Q: What does r²SCAN give for LiPbF3 (Cmcm)?
A: The total magnetic moment per atom is 0.00 Bohr magnetons per atom.

Q: What does PBEsol+DMFT at 600 K, paramagnetic give for KCrP2S7 (C2)?
A: The largest equal-time local moment along one axis in DMFT is 3.31 Bohr magnetons, the maximum persistent local magnetic moment along one axis in the paramagnetic state (DMFT) is 3.1 Bohr magnetons and the PM-phase electronic gap within DMFT is 1.8 eV.

Q: What does r²SCAN give for zircon-type HfSiO4?
A: The crystallographic density Dx is 6.97 g cm⁻³ and the E_compound − E_competing phases is -41 meV per atom.
Measurements on it find a density of 6.97 g/cm³ (zircon type (hafnon), synthetic).

Task: estimate the r²SCAN result for Co2Ge3Se8 (I-4).
Answer: crystallographic density Dx 4.99 g cm⁻³, E_compound − E_competing phases 27 meV per atom and E_coh 3.48 eV atom⁻¹

Task: estimate the r²SCAN result for Zr2Al2C3 (R-3m).
Answer: crystallographic density Dx 5.29 g cm⁻³, E_compound − E_competing phases 87 meV per atom, E_coh 6.53 eV atom⁻¹ and electronic DOS g(EF) 0.21 per eV per atom

Task: estimate the GGA-PBE result for ordered NaHgOI0.5Cl0.5 (Pmma).
Answer: total magnetic moment per atom 0.00 Bohr magnetons per atom

Q: What does r²SCAN give for LiMoF4 (C2/m)?
A: The maximum on-site magnetic moment is 1.11 Bohr magnetons, the μ0M is 0.00 T and the E(lowest non-FM order) − E(FM) is -157 meV per magnetic atom.

Q: What does r²SCAN give for CoSi(PO4)2 (C2)?
A: The bulk modulus B is 18 GPa.

Task: estimate the r2SCANh result for ilmenite-type KSbO3.
Answer: calculated band-gap energy 4.57 eV

Task: estimate the r²SCAN result for LaNi2Ge (P6_3/mmc).
Answer: total magnetic moment per atom 0.00 Bohr magnetons per atom

Q: What does GGA-PBE give for Li5Co2H13 (R-3)?
A: The crystallographic density Dx is 1.91 g cm⁻³, the E_compound − E_competing phases is 71 meV per atom and the E_coh is 2.58 eV atom⁻¹.

Task: estimate the r2SCAN+rVV10 result for PbO (P-1).
Answer: atomic volume 21.3 Å³ per atom
When PbO (P4/nmm) is measured, the volume is 19.83 Å³/atom (295 K, diffraction).

Task: estimate the r2SCAN+U result for Li4NiFe3O8 (C2/m).
Answer: calculated band-gap energy 0.60 eV

Q: What does r²SCAN give for CaLuNiGe3 (Cmmm)?
A: The atomic volume is 19.7 Å³ per atom.

Q: What does r²SCAN give for hexagonal HfRuP?
A: The calculated band-gap energy is 0.00 eV.
As measured, HfRuP (P-62m) has a band gap of 0 eV (a metal, no gap).

Task: estimate the r2SCAN+U result for CsFeCr2O8 (C2/m).
Answer: calculated band-gap energy 2.23 eV